Simulation summary

Compound & Symmetry & Case & Method & Remark & Top optical phonon [cm-1] & experiment \\
\hline
AuAg2AsS4 & P-42m & - & WC & without LO-TO splitting & 295 & - \\
ReO3-type WO$_3$ & - & - & LDA & without LO-TO splitting & 597 & - \\
Sn$_2$Au$_3$Ni$_3$ & Amm2 & - & MACE-MPA-0 (machine-learned potential) & without LO-TO splitting & 168 & - \\
alpha-quartz SiO2 & P3221 & +2.4% biaxial strain in the (0001) plane & GGA-PBEsol & without LO-TO splitting & 1148 & unstrained SiO2 (P3221): highest zone-centre phonon 1157 cm⁻¹ (1.5 K, infrared reflectivity fit) \\
TiO2-II & Pbcn & -1.5% biaxial strain in the (010) plane & GGA-PBE & without LO-TO splitting & 801 & unstrained TiO2 (rutile, P42/mnm): highest zone-centre phonon 826 cm⁻¹ (B2g, highest Raman-active mode) \\
NaZnAs & P4/nmm & +2.25% biaxial strain in the (001) plane & LDA & without LO-TO splitting & 240 & - \\
zinc-blende SnGe & - & - & LDA & without LO-TO splitting & 232 & - \\
LiTaO3 & Cmcm & -3% biaxial strain in the (100) plane & GGA-PBEsol & without LO-TO splitting & 902 & - \\
TaWRu2Co2 & Imm2 & - & PET-OMat-S (machine-learned potential) & without LO-TO splitting & 351 & - \\
PdPtTe$_4$ & P2/m & - & PET-MAD-S 1.6 (machine-learned potential) & without LO-TO splitting & 179 & - \\
Sn$_2$SSe & Pmmn & - & MACE-MPA-0 (machine-learned potential) & without LO-TO splitting & 184 & - \\
Al$_4$As$_3$Sb & R3m & +2% biaxial strain in the (0001) plane, other dimensions held & GGA-PBE & without LO-TO splitting & 353 & - \\
ZnHg$_2$Te$_3$ & C2 & +1% biaxial strain in the (100) plane & PET-OMat-S (machine-learned potential) & without LO-TO splitting & 181 & - \\
PtZnRb$_2$Cl$_6$ & P-3m1 & - & SevenNet-l3i5 (machine-learned potential) & without LO-TO splitting & 264 & - \\
Sr$_3$GeSe & P3m1 & - & MACE-MPA-0 (machine-learned potential) & without LO-TO splitting & 180 & - \\
B$_2$NP & P3m1 & - & MACE-MPA-0 (machine-learned potential) & without LO-TO splitting & 731 & - \\
BaSrTi2O6 & Fm-3m & - & GGA-PBEsol & without LO-TO splitting & 781 & - \\
Ta$_2$YTiO$_8$ & C2 & - & GGA-PBEsol & without LO-TO splitting & 785 & - \\
ZrHfO$_4$ & Cmmm & -1.6% uniaxial strain along [001] & GGA-PBEsol & without LO-TO splitting & 787 & - \\
GeSi$_3$ & P3m1 & -1.2% biaxial strain in the (0001) plane & GGA-PBE & without LO-TO splitting & 497 & Si0.75Ge0.25 (diamond-type random alloy, Fd-3m): highest zone-centre phonon 502 cm⁻¹ (film, 300 K, Raman scattering) \\
WS2 & - & sheet, +3% biaxial strain in its plane & revPBE & without LO-TO splitting & 405 & - \\
CrN & P-6m2 & on the lattice of MoN & GGA-PBEsol & without LO-TO splitting & 366 & CrN (Fm-3m): highest zone-centre phonon 403 cm⁻¹ (film, 300 K, far-infrared ellipsometry) \\
Zn$_4$Mg$_2$S$_3$Se$_3$ & P3m1 & - & PET-MAD-S 1.6 (machine-learned potential) & without LO-TO splitting & 389 & - \\
VSi$_3$C$_4$ & P3m1 & - & PET-OMat-S (machine-learned potential) & without LO-TO splitting & 834 & - \\